At the r²SCAN level, thallium gallium telluride in I4/mcm shows an atomic volume of 32 Å3/atom. Experimentally, it has a volume of 30.48 Å³/atom (diffraction).
According to PW91, CdInAlO4 in R3m (remark: doubtful: it includes the strain energy of another functional's geometry) has a formation energy per atom of -1.9 eV atom⁻¹.